DFT results

r²SCAN gives GdC6 [P6/mmm, No. 191] a formation energy from the elements of -0.05 eV atom⁻¹.
r²SCAN gives VMnRh2 [Fm-3m, No. 225] a DOS at EF of 0.71 per eV per atom.
r²SCAN predicts that Au2MnGa [I4/mmm, No. 139] has a formation energy from the elements of -0.22 eV atom⁻¹.
HSE06 gives Cs2ZnSiTe4 [I-42m, No. 121] a theoretical smallest direct band-gap energy Eg,dir of 2.35 eV.
r²SCAN+rVV10 gives BiPtBr [P213, No. 198] a net magnetic moment μ of 0.00 μB/atom.
r²SCAN+D4 gives BrClO4 [P21, No. 4] a formation energy from the elements of 0.18 eV atom⁻¹.
r²SCAN gives Na2CdF4 [P21/c, No. 14] a formation energy from the elements of -2.71 eV atom⁻¹.
r²SCAN+rVV10 gives BaMgHgAs2 [P3m1, No. 156] a net magnetic moment μ of 0.00 μB/atom.
As measured, La2CoIrO6 (P21/c) has a band gap of 0.26 eV (thermal activation of resistivity). r²SCAN+U predicts that double perovskite La2CoIrO6 has a theoretical smallest direct band-gap energy Eg,dir of 0.23 eV.
As measured, CrCoPt2 (P4/mmm) has a volume of 13.66 Å³/atom (diffraction). PBE predicts that CrCoPt2 [P4/mmm, No. 123] has a cell volume per atom of 13.8 Å³/atom.
PBE predicts that NpRhGe [Pnma] has a net magnetic moment μ of 0.00 μB/atom.
r²SCAN predicts that CaYAlO4 [I4mm] has a formation energy from the elements of -3.50 eV atom⁻¹.
r²SCAN predicts that NaZnBeF5 [C2/c] has a density of 3.51 g/cm3, a decomposition energy (negative if stable) of -8 meV atom⁻¹ and a cohesive energy (E_coh) of 4.40 eV atom⁻¹.
PBE gives NiBeSi [Pnma, No. 62] (spin-paired calculation) a formation energy from the elements of -0.31 eV atom⁻¹.
r²SCAN+U+rVV10 gives Cr(OH)Cl2·H2O [Cm] a formation energy from the elements of -1.31 eV atom⁻¹.
Experimentally, ThB4 (P4/mbm) has a formation enthalpy of -218 kJ/mol. PBE predicts that ThB4 [P4/mbm] has a formation energy from the elements of -0.62 eV atom⁻¹.
In the lab, BaFe2S3 (Cmcm) shows a volume of 21.70 Å³/atom (diffraction). PBEsol gives BaFe2S3 [Cmcm, No. 63] a cell volume per atom of 18.8 Å³/atom.
r²SCAN predicts that Fr3AlCl6 [R-3c] has an electronic dielectric permittivity εel (r2SCAN meta-GGA) of 2.50.
DD-r²SCANH with spin-orbit coupling gives PTeO3F3 [P21/c, No. 14] a theoretical band gap Eg of 8.10 eV.
PBE gives Mn5SiB2 [I4/mcm] a cell volume per atom of 9.9 Å³/atom.
r²SCAN predicts that URhPtGaGe [P4/nmm] has a density of 12.36 g/cm3, a decomposition energy (negative if stable) of -4 meV atom⁻¹, a cohesive energy (E_coh) of 5.48 eV atom⁻¹ and a DOS at EF of 0.57 per eV per atom.
PBE predicts that Na4NbO4Cl [P-1] has a density of 3.14 g/cm3, a decomposition energy (negative if stable) of 52 meV atom⁻¹ and a cohesive energy (E_coh) of 4.61 eV atom⁻¹.
r²SCAN+U predicts that RbV3O6 [P21/c, No. 14] has a theoretical band gap Eg of 0.65 eV.
r²SCAN+rVV10 gives S2Br2 [Aea2, No. 41] a density of 2.70 g/cm3, a decomposition energy (negative if stable) of 61 meV atom⁻¹ and a cohesive energy (E_coh) of 2.27 eV atom⁻¹.
r²SCAN+rVV10 gives LiCrS2 [R3m, No. 160] a formation energy from the elements of -1.25 eV atom⁻¹.
r²SCAN predicts that LaEuHf2N4 [R-3m, No. 166] has a largest local moment of 6.51 μ_B, a net magnetization of 0.00 T, an absolute value of the spin polarization at EF of 0.0 % and a ferromagnetic stabilization energy relative to the lowest competing magnetic order of -6 meV per magnetic atom.
When Na2O (Fm-3m) is measured, the formation enthalpy is -415.9 kJ/mol (298 K). r²SCAN predicts that Na2O [P4/nmm, No. 129] has a formation energy from the elements of -1.25 eV atom⁻¹.
HSE06+D3 gives orthorhombic Bi2WO6 [Pca21, No. 29] a net magnetic moment μ of 0.00 μB/atom.
an independent-particle absorption spectrum (r²SCAN, shifted to G0W0's gap) predicts that LaWN3 [Pna21, No. 33] (gap: G0W0, wavelength: 589, thickness: 500) has a theoretical absorption onset relative to the band gap of 0.33 eV, a refractive index at a wavelength of 589 nm of 3.88 and a refractive-index anisotropy at 589 nm of 0.685.
r²SCAN gives MgGe(BO3)2 [P-31c, No. 163] a density of 4.06 g/cm3 and a cohesive energy (E_coh) of 5.96 eV atom⁻¹.
r²SCAN gives TlScMo2O8 [P-3m1] a net magnetic moment μ of 0.00 μB/atom.
r²SCAN predicts that Sr3PtN2 [Pnma, No. 62] has a cell volume per atom of 22.9 Å³/atom.